Simulation summary

r2SCAN meta-GGA predicts that Ba3GeO in Pm-3m has a lattice parameter along the a axis of 5.374 Å, a mass per unit volume of 5.355 g/cm³, a mean nearest-neighbor separation of 2.910 Å and a mean bond length at the Ge site for 12-fold coordination of 3.800 Å.

Experiment gives unstrained SiO2 (P3221) a volume of 12.56 Å³/atom (298 K, diffraction). r2SCAN meta-GGA predicts that β-cristobalite SiO$_2$ in #122 (+4.5% isotropic strain within the (110) plane) has a volume of 16.2 Å³/atom.

PET-MAD-S 1.6 (machine-learned potential) predicts that In$_2$GaAlSb$_3$As in #1 (remark: without LO-TO splitting) has a highest phonon wavenumber at q = 0 (without LO–TO splitting) of 324 cm-1.

In experiments on LaSe (Fm-3m), the Debye temperature is 231 K (NaCl type, calorimetric, from specific heat at helium temperatures). DFT (PBEsol) predicts that rock-salt LaSe in Fm-3m has a C$_{44}$ of 16.30 GPa, a Poisson's ratio (Hill) of 0.307, a v$_L$ (polycrystal) of 4.328 km/s, a transverse sound velocity v$_t$ of the polycrystalline aggregate of 2.285 km/s and an elastic-constant Debye temperature T$_D$ of 252.7 K.

PET-MAD-S 1.6 (machine-learned potential) gives Zr$_3$RhGa$_3$Ge$_2$ in #189 a frequency of the lowest Γ-point optical mode (negative values denote imaginary frequencies) of 90.59 cm-1.

rMS-RPBEl predicts that ordered Mg$_{0.5}$Zn$_{0.5}$O in #129 (under uniaxial strain of +3% in the [100] direction) has a volume of 10.1 Å³/atom.

r2SCAN meta-GGA predicts that PtTiGeSi in #31 has a room-temperature resistivity of 58.1 uOhm cm.

DFT (PBEsol) gives B$_4$AsP$_3$ in #215 a bulk modulus K of 162 GPa.

r2SCAN meta-GGA predicts that Rb2GeSeTe in P21/m has a hole effective mass (harmonic mean over directions) of 0.607 mₑ, a shear modulus (VRH average) of 3.75 GPa, a VRH Young's modulus of 10.13 GPa, a Poisson's ratio (Hill) of 0.350 and a v$_L$ (polycrystal) of 2.100 km/s.

HSEsol predicts that Co$_3$In$_2$B$_2$ in #65 has a volume of 11.7 Å³/atom.

r2SCAN meta-GGA predicts that Rb2CaMgAs2 in P-4m2 has a volume of 31.7 Å³/atom.

DFT (PBEsol) predicts that CaLaZn in I4mm has a frequency of the lowest Γ-point optical mode (negative values denote imaginary frequencies) of 102.3 cm-1, an ab-plane electron-phonon resistivity at 300 K of 45.35 uOhm cm, a c-axis resistivity due to electron-phonon scattering at 300 K of 430.0 uOhm cm, a total EPC strength λ of 0.439 and an electron mean free path at 300 K of 3.561 nm.

DFT (PBEsol) gives MgRuGa in #47 a frequency of the lowest Γ-point optical mode (negative values denote imaginary frequencies) of 143.5 cm-1.

TASK gives Rb$_2$Sr$_2$AsSb in #99 a hole effective mass (harmonic mean over directions) of 1.430 mₑ.

r2SCAN meta-GGA predicts that RbNaI2O6 in Pm (remark: without LO-TO splitting) has a highest phonon wavenumber at q = 0 (without LO–TO splitting) of 804 cm-1.

r2SCAN+D3(BJ)-ATM predicts that Zn2SSe in I-42d (remark: doubtful: it includes the strain energy of another functional's geometry) has a ΔH$_f$ of -0.93 eV atom⁻¹.